Computed values

anatase titanium(IV) oxide by GGA-PBE → V/N 12 A^3/atom; vs measured: volume = 11.36 Å³/atom (diffraction)
ZrRuPtSi2 in I-4m2 by GGA-PBEsol → K0 209 GPa